Simulation summary

[PBEsol] RuP2 (Immm): density of states within about 0.4 eV of the Fermi level = 0.331 states/eV per atom, Drude plasma energy (mean over directions) = 5.247 eV, resistivity times mean free path, ρλ (mean over directions) = 13.21 10⁻¹⁶ Ω m²
[PBEsol] TaVW2 (P4/mmm), on the lattice of TaNbW2: resistivity at 300 K = 9.5 μΩ cm
[PBEsol] fluorite-type LaH2 (Fm-3m): lowest optical phonon at the zone centre (negative if imaginary) = 838.0 cm⁻¹, electron-phonon coupling constant λ = 0.197, electrons' mean free path at 300 K = 10.53 nm
[vdW-DF-C09] AuGa2 (Fm-3m), +3% biaxial strain in the (001) plane (remark: doubtful): energy relative to the unstrained cell = 6.365 meV/atom
[LAK] YNi2P2 (I4/mmm): density of states within about 0.2 eV of the Fermi level = 0.284 states/eV per atom
[HSE06] rock-salt SrO (Fm-3m): calculated band gap = 4.76 eV [measured: band gap 6.0 eV (NaCl type, approximate)]
[r2SCAN] ZrTaC2 (P4/mmm) (remark: doubtful): density of states within about 0.4 eV of the Fermi level = 0.267 states/eV per atom
[PET-OMAD-S (machine-learned potential)] PdBiSe (P213): bulk modulus = 89 GPa
[vdW-DF-cx] Heusler LiRhGa2: volume = 13.9 Å³/atom [measured: volume 13.55 Å³/atom (diffraction)]
[r2SCAN] Nb3CN2 (I4/mmm): formation energy = -0.99 eV/atom
[PBEsol] Hf2ZrB6 (R-3m): bulk modulus = 261 GPa
[PBEsol] Ca2PBr (R-3m): bulk modulus = 38 GPa
[GFN1-xTB (tight binding)] zinc-blende gallium(III) arsenide (F-43m), -1.5% uniaxial strain along [001]: volume = 24.0 Å³/atom [measured: unstrained GaAs (F-43m): volume 22.59 Å³/atom (diffraction)]
[PBE] CaF2-type PtGa2, at 6 GPa: density of states within about 0.2 eV of the Fermi level = 0.371 states/eV per atom, mean Fermi velocity = 10.80 10⁵ m/s
[PBE] Pb2Si (Fm-3m): density of states within about 0.2 eV of the Fermi level = 0.385 states/eV per atom, mean Fermi velocity = 7.914 10⁵ m/s
[WC] rock-salt barium sulphide (Fm-3m), at 3 GPa: calculated band gap = 2.05 eV [measured: BaS (NaCl type, Fm-3m) at ambient pressure: band gap 3.81 eV (single crystal, 2 K, indirect, X conduction band to Γ valence band)]
[WC] thallium(I) chloride (Fm-3m): volume = 31.1 Å³/atom [measured: TlCl (Pm-3m): volume 29.68 Å³/atom (diffraction)]
[PBEsol] layered LCO, at 1.5 GPa (remark: doubtful): calculated band gap = 1.10 eV
[PBEsol] Na2HgS2 (I4/mmm): electron effective mass = 0.35 m_e
[r2SCAN] Nb2AlC MAX phase (P63/mmc): volume = 14.5 Å³/atom
[LDA] Hf2NbCN2 (P-3m1): formation energy = -1.59 eV/atom
[PBEsol] HfAl2 (P6/mmm): bulk modulus = 117 GPa
[PBEsol] BaAgBi (P63/mmc): lattice constant a = 4.921 Å, lattice constant c = 9.122 Å, density = 7.883 g/cm³, mean distance to the nearest neighbour = 3.109 Å [measured: a = 4.942, c = 9.125 Å (293 K, diffraction)]
[HSE06] BaSrAl8 (Cmmm): calculated band gap = 0.00 eV